{"formula": "Cd2Hg2S3Se", "sg": "P3m1, No. 156", "xc": "Stillinger-Weber (force field)", "lowest optical phonon at the zone centre (negative if imaginary) [cm⁻¹]": 23.70}
{"formula": "MgAgAs-type LuNiSb", "expt.": "longitudinal speed of sound 4.5 km/s (polycrystal, 295 K, ultrasonic pulse measurement), transverse speed of sound 2.585 km/s (polycrystal, 295 K, ultrasonic pulse measurement)", "xc": "PET-OMat-S (machine-learned potential)", "longitudinal speed of sound in a polycrystal [km/s]": 4.453, "transverse speed of sound in a polycrystal [km/s]": 2.654, "elastic Debye temperature [K]": 320.1}
{"formula": "H2CdGeO4", "sg": "Pm", "case": "-3% biaxial strain in the (001) plane", "xc": "DFT (PBEsol)", "hole mass (harmonic mean over directions) [m_e]": 1.512, "energy relative to the unstrained cell [meV/atom]": 12.81, "mean in-plane stress, positive in tension [GPa]": -7.607}
{"formula": "Hf3N4Zr", "sg": "Pm-3m, No. 221", "xc": "PET-OMat-S (machine-learned potential)", "longitudinal speed of sound in a polycrystal [km/s]": 5.976, "transverse speed of sound in a polycrystal [km/s]": 3.333, "elastic Debye temperature [K]": 485.8}
{"formula": "cubic perovskite strontium hafnium oxide", "case": "6 GPa", "xc": "DFT (PBE)", "volume [Å³/atom]": 14}
{"formula": "HfZrS4", "sg": "P-3m1", "xc": "GW (G0W0@PBE)", "calculated band gap [eV]": 1.5}
{"formula": "PtSi4TiZr2", "sg": "Pm, No. 6", "case": "-1% biaxial strain parallel to (001)", "xc": "r2SCAN meta-GGA", "volume [Å³/atom]": 17}
{"formula": "CoMn", "sg": "Pm-3m, No. 221", "xc": "MACE-MPA-0 (machine-learned potential)", "volume [Å³/atom]": 12}
{"formula": "half-Heusler HfNiSi", "case": "+0.75% uniaxial deformation along [001]", "xc": "RPBE", "volume [Å³/atom]": 17}
{"formula": "Mg2PBr", "sg": "R3m", "xc": "GW (G0W0@PBE)", "calculated band gap [eV]": 1.5}
{"formula": "HfMoN2", "sg": "P-6m2", "xc": "MACE-MPA-0 (machine-learned potential)", "remark": "doubtful: it relaxed to a cell whose proportions differ from the given one's by over 8%", "elastic constant C44 [GPa]": 87.97, "Poisson's ratio (Hill average)": 0.322, "longitudinal speed of sound in a polycrystal [km/s]": 5.272, "transverse speed of sound in a polycrystal [km/s]": 2.700, "elastic Debye temperature [K]": 406.4}
{"formula": "ZrN (zirconium(III) nitride)", "sg": "P63/mmc, No. 194", "case": "-1.5% biaxial strain parallel to (11-20)", "xc": "SCAN", "density of states within about 0.2 eV of the Fermi level [states/eV per atom]": 0.246, "energy relative to the unstrained cell [meV/atom]": 10.13, "mean in-plane stress, positive in tension [GPa]": -9.061}
{"formula": "P4Si3", "sg": "P63/m, No. 176", "xc": "DFT (PBE)", "energy of formation [eV/atom]": 0.1}
{"formula": "SiGeN2O", "sg": "P21", "xc": "r2SCAN meta-GGA", "lattice constant a [Å]": 5.359, "lattice constant b [Å]": 4.982, "lattice constant c [Å]": 5.378, "density [g/cm³]": 3.745, "mean distance to the nearest neighbour [Å]": 1.692, "β of the conventional cell [°]": 116.7}
{"formula": "AuGa3", "sg": "Pm-3n", "case": "at 10 GPa", "xc": "r2SCAN+SOC", "volume [Å³/atom]": 16}
{"formula": "BiS3Sb", "sg": "C2/m, No. 12", "xc": "PBE+D3(BJ)", "density [g/cm³]": 5.910, "mean distance to the nearest neighbour [Å]": 2.571, "lattice constant a [Å]": 14.22, "lattice constant b [Å]": 3.843, "lattice constant c [Å]": 8.796, "β of the conventional cell [°]": 93.60}
{"formula": "Se7TeW2Zr2", "sg": "P3m1, No. 156", "xc": "vdW-DF-C09", "remark": "doubtful: it includes the strain energy of another functional's geometry", "energy of formation [eV/atom]": -0.8}
{"formula": "B2 HgLa", "expt.": "volume 28.85 Å³/atom (diffraction)", "xc": "PBE+rVV10L", "volume [Å³/atom]": 29}
{"formula": "In2NiSn", "sg": "P3m1, No. 156", "case": "8 GPa", "xc": "DFT (PBE)", "volume [Å³/atom]": 20}
{"formula": "PtSe8Sn2Zr", "case": "2D slab, biaxial in-plane strain ε = +1.5%", "xc": "PET-OMAD-S (machine-learned potential)", "energy relative to the unstrained cell [meV/atom]": 3.768, "mean in-plane stress, positive in tension [N/m]": 0.964}
{"formula": "Cs2BrI", "sg": "P4/mmm", "case": "-0.5% biaxial strain in the (001) plane", "xc": "DFT (PBE)", "remark": "without LO-TO splitting", "top optical phonon [cm-1]": 74}
{"formula": "NbSe6Ti2", "sg": "C2/m, No. 12", "xc": "PBE+D3(BJ)", "density [g/cm³]": 5.936, "mean distance to the nearest neighbour [Å]": 2.550, "lattice constant a [Å]": 13.35, "lattice constant b [Å]": 3.457, "lattice constant c [Å]": 8.450, "β of the conventional cell [°]": 108.1}
{"formula": "monoclinic dicopper tin trisulfide", "case": "-1.6% uniaxial deformation along [010]", "expt.": "Cu2SnS3 (Cc): a = 6.65, b = 11.53, c = 6.66 Å (powder, on the paper's own axes); unstrained Cu2SnS3 (monoclinic, Cc): density 4.708 g/cm³ (X-ray density)", "xc": "DFT-LDA", "lattice constant a [Å]": 6.570, "lattice constant b [Å]": 11.12, "lattice constant c [Å]": 6.595, "density [g/cm³]": 5.026, "mean distance to the nearest neighbour [Å]": 2.265, "shortest distance from Sn to its first shell of neighbours [Å]": 2.396}
{"formula": "Al2Ga5InN8", "sg": "Cm, No. 8", "xc": "PBE+D4", "mean electron mass [m_e]": 0.18}